First-principles data

Sr3Al3Si2NbO14 (P321) was studied in DFT-PBEsol, where its bulk modulus B_0 equals 102 GPa.
CsCl-type PdAl was studied in DFT-PBEsol, where its bulk modulus B_0 equals 171 GPa.
Within DFT (r2SCAN), MgZrCoRh (P-42m, no. 111) (using the MgZrRuRh cell parameters) is found to have a bulk modulus B_0 of 120 GPa.
Within DFT-PBEsol, TiV4Mo (F-43m) is found to have a bulk modulus B_0 of 197 GPa.
TaPd₂ (Immm, no. 71) was studied in optB88-vdW, where its bulk modulus B_0 equals 211 GPa.
TiW₄ (Fmmm, no. 69) was studied in MACE-MPA-0 (machine-learned potential), where its bulk modulus B_0 equals 270 GPa.
ZrAg3 (Pm-3m) (on the lattice of VAg3) was studied in PET-OMat-S (machine-learned potential), where its bulk modulus B_0 equals 154 GPa.
Within DFT-PBEsol, BaTaO₃ (Pm-3m, no. 221) is found to have a bulk modulus B_0 of 197 GPa.
Within EAM (force field), Mo₃Co₃Al₂ (R32, no. 155) is found to have a bulk modulus B_0 of 139 GPa.
Within DFT (r2SCAN), BaMoSe3 (Pm-3m) is found to have a bulk modulus B_0 of 77 GPa.
B2 CoAl (Pm-3m, no. 221) was studied in DFT (LDA), where its bulk modulus B_0 equals 208 GPa. Experimentally, it has a bulk modulus of 162 GPa.
InB₄N₃P₂ (R3m, no. 160) was studied in PET-MAD-S 1.6 (machine-learned potential), where its bulk modulus B_0 equals 198 GPa.
Nb₂Ni₇ (C2/m, no. 12) was studied in MACE-MPA-0 (machine-learned potential), where its bulk modulus B_0 equals 228 GPa.
Within PET-OMAD-S (machine-learned potential), Y4Sb3S (Pmm2) is found to have a bulk modulus B_0 of 65 GPa.
Within PET-OMat-S (machine-learned potential), AuCo₅Sn₆ (P-3m1, no. 164) is found to have a bulk modulus B_0 of 99 GPa.
LaZnGe (P6₃/mmc, no. 194) was studied in DFT-PBEsol, where its bulk modulus B_0 equals 80 GPa.
Within DFT (r2SCAN), NbFeAs (P-62m, no. 189) (remark: not the ground state; doubtful: it relaxed to a cell whose proportions differ from the given one's by over 8%) is found to have a bulk modulus B_0 of 186 GPa.
K₂Au₂TiTe₄ (C222, no. 21) was studied in PET-MAD-S 1.6 (machine-learned potential), where its bulk modulus B_0 equals 26 GPa.
Ag2LiSbSe4 (I-42m) was studied in PET-OMAD-S+D3(BJ) (machine-learned potential), where its bulk modulus B_0 equals 41 GPa.
Within DFT-PBEsol, La₄Ga₃FeO₁₂ (P-1, no. 2) is found to have a bulk modulus B_0 of 172 GPa.
Y₂ScFe₉ (R-3m, no. 166) was studied in SevenNet-0 (machine-learned potential), where its bulk modulus B_0 equals 95 GPa.
Within EAM (force field), Ag₇Pt (C2/m, no. 12) is found to have a bulk modulus B_0 of 112 GPa.
Within PET-OMat-S (machine-learned potential), CaZnSn₄ (Immm, no. 71) is found to have a bulk modulus B_0 of 40 GPa.
Within PET-MAD-S 1.6 (machine-learned potential), Nb₄RhCu (Cmmm, no. 65) is found to have a bulk modulus B_0 of 178 GPa.